First-principles data

[HSE06] SnSi (P21): theoretical band gap = 0.69 eV
[r2SCAN] Ga₂Ru₂YB (P4/mmm, no. 123), neutral boron-on-gallium antisite, 24-atom cell, from the pure elements: E_f = 1.20 eV
[HSE06] Ge₂STe (Pmc2₁, no. 26), ultrathin sheet, 4 layers (remark: doubtful: the result may have an error that comes from the set-up or the analysis): electron band mass = 0.43 m₀
[vdW-DF-cx] Al₂Ni₂Sc(100) slab (P4/nmm, no. 129), 3.8 Å film: electron work function = 4.02 eV
[HSE06] Al₄NiCu₃ (P4/mmm, no. 123): bulk modulus B = 135 GPa
[r2SCAN] AlMnTlF₆ (P312, no. 149), neutral interstitial oxygen, 27-atom cell, from the pure elements: E_f = 0.88 eV
[PBEsol] PtPdSi2 (P21/m), (010) surface, 5.3 Å film: DOS within ~0.2 eV of EF = 0.408 states/eV per atom
[rVV10] Sn₄SSe₇ (Cm, no. 8), ultrathin sheet, 2 layers (remark: doubtful): electron band mass = 0.34 m₀
[PBEsol] famatinite Cu₃SbS₄, antimony-site ruthenium, 1 in 4: energy of substitution = 0.09 eV
[HSE06] Mg₂SeI₂, selenium-site tellurium in a sheet, 1 in 7: EA = 3.33 eV
[r2SCAN] ZnCu₄La₅(101) slab (P4/mmm, no. 123), 7.1 Å film: surface energy γ = 1.02 J/m^2
[r2SCAN] CdCu₂SiSSe₃(010) slab (Cm, no. 8), 4.0 Å film: ionisation energy = 5.69 eV
[r2SCAN] ilmenite-type ZnSnO3 (R-3): unit-cell parameter a = 5.310 Å, c-axis lattice parameter = 14.07 Å, volumetric mass density = 6.727 g cm⁻³, mean nearest-neighbour (NN) spacing = 2.035 Å, mean bond length at the Zn site for 6-fold coordination = 2.163 Å [lab value: a = 5.284, c = 14.091 Å (powder, X-ray diffraction)]
[HSE06] BaNb₂O₆ (barium metaniobate) (Pbam, no. 55), niobium-site lead, 25% Pb: maximum spin magnetic moment on a single atom = 0.811 μ_B
[HSE06] Co₇B₃ (P6₃mc, no. 186), cobalt-site iron (site 1 of 3), 1 in 28 (remark: doubtful: the cells may be in different spin or electronic states, so their differences needn't come from the stated change): energy of substitution = 0.22 eV
[HSE06] AlPt₂Co₃, thin (110)-oriented layer, about 8 Å thick ({110} on the underlying tetragonal axes): theoretical band gap = 0.00 eV
[PBEsol] Fe3PtNi3 (I4mm) (remark: doubtful: it relaxed to a cell whose proportions differ from the given one's by over 8%): polycrystalline transverse sound velocity = 2.625 km s⁻¹, Debye characteristic temperature from elastic data = 388.2 K
[HSE06] Ti3C2Si (P63/mmc), Zn substituting for Ti (6-fold site), 1 in 24: energy of substitution = 5.44 eV
[PBEsol] PtCo₃(100) slab (I4/mmm, no. 139), 9.0 Å film: theoretical band gap = 0.00 eV
[DD-r²SCANH] K2ScSbTe4 (P2/m), neutral Sb-on-Sc antisite, 32-atom cell: theoretical largest eigenvalue gap in the neighborhood of the Fermi level = 1.830 eV, theoretical E_gap (HOMO-LUMO) = 1.830 eV
[LDA] GaInNSb(100) slab (Pmn2₁, no. 31), 7.6 Å film (remark: doubtful: it includes the strain energy of another functional's geometry): surface energy γ = 0.46 J/m^2
[r²SCAN+SOC] Au₇Pd₂Ca₃(100) slab (C2/m, no. 12), 13.5 Å film (remark: doubtful: it includes the strain energy of another functional's geometry): surface energy γ = 1.01 J/m^2
[r2SCAN] Al₂Ti (I4₁/amd, no. 141), titanium-site palladium, 1 in 8: unit-cell parameter a = 3.946 Å, c-axis lattice parameter = 24.09 Å, mean distance between the dopant and its 12 nearest neighbours = 2.813 Å, relative change in volume per atom = -0.456 %
[SevenNet-0 (machine-learned potential)] Fe₅Ge(11-20) slab (P-3m1, no. 164), 4.0 Å film: surface energy γ = 1.70 J/m^2
[LDA] BiLiF₄(101) slab (I4₁/a, no. 88), 9.6 Å film: ionisation energy = 6.93 eV
[r2SCAN] Zr₈Ge₂C₃N₃ (P-3m1, no. 164), neutral carbon-on-nitrogen antisite (site 1 of 2), 48-atom cell: mean outward relaxation of the nearest neighbours around the defect = -0.019 Å, largest atomic shift in the host crystal = 0.030 Å
[HSE06] RuPdSrGe₂(100) slab (I-4m2, no. 119), 6.3 Å film: theoretical band gap = 0.00 eV
[r2SCAN] IrSc₂ (Fd-3m, no. 227): heat of formation = -0.83 eV per atom
[HSE06+D3(BJ)] Ge₃As₂P (C2/m, no. 12): theoretical largest eigenvalue gap in the neighborhood of the Fermi level = 0.989 eV, theoretical E_gap (HOMO-LUMO) = 0.989 eV
[PBEsol] CoFe₇ (P4/mmm, no. 123): volume = 10.9 Å³/atom
[LDA] Ga₃InSe₄Te₂ (Cm, no. 8), neutral interstitial fluorine, 30-atom cell, from the pure elements (remark: doubtful: it includes the strain energy of another functional's geometry): E_f = -2.44 eV
[r2SCAN] FePd2Ni5 (I4/mmm), (100) surface, 9.1 Å film: theoretical band gap = 0.00 eV